First-principles data

crystal; symmetry; system; experiment; theory; remark; average volume per atom [Å^3/atom]
AlGaIn2O6; R3; -; -; SevenNet-l3i5 (machine-learned potential); -; 11
HfOS; P-4m2; -; -; PET-OMAD-S+D3(BJ) (machine-learned potential); doubtful: it relaxed to a cell whose proportions differ from the given one's by over 8%; 18
Al6AsP5; P3m1; 1 GPa; -; PET-OMAD-S (machine-learned potential); -; 21
LiNi3Cu3Sn; Amm2; -; -; r2SCAN; -; 12
PtNi3GeSi3; Pm; +2.4% uniaxial strain along [010]; -; MACE-MPA-0 (machine-learned potential); -; 13
Ba3O9Ru2Zr; P6_3/mmc; -; volume = 13.76 Å³/atom (diffraction); PBEsol; -; 14
Be3CoFe8O16; P-4m2; -; -; PBE+U; -; 10
IP2SrTa; Ima2; -; -; PET-OMAD-S (machine-learned potential); -; 26
MgO2Zn; P-4m2; -; -; PBE+D4; -; 12
MnPb; Pm-3m; -; -; PBEsol; -; 21
CoCuNi; Cm; under uniaxial strain of -3% in the [010] direction; -; EAM (force field); -; 11
GeHfO8TiZr; I-4; -; -; PET-OMAD-S (machine-learned potential); -; 10